Simulation summary

WTi₃CN in Amm2 | HISS | atomic volume: 12.2 Å^3/atom
NaLaIn2Cl6 in R3 | PET-MAD-S 1.6 (machine-learned potential) | frequency of the lowest Γ-point optical mode (negative values denote imaginary frequencies): 31.50 cm^-1
Zr₂MoPd in P4/mmm | PBEsol | single-crystal elastic constant C13: 109.6 GPa | single-crystal elastic constant C33: 234.0 GPa | single-crystal elastic constant C44: 42.70 GPa | Poisson's ratio νH in the Hill approximation: 0.354 | longitudinal sound velocity vl (polycrystalline): 5.049 km s⁻¹ | transverse elastic wave velocity in the polycrystal: 2.398 km s⁻¹
tetragonal SrCuO₂, under biaxial strain of -1.6% in the (001) plane | HSE06 | computed bandgap: 0.00 eV [experimental value: unstrained SrCuO2 (Cmcm): band gap = 1.42 eV (single crystal, 300 K, polarized absorption)]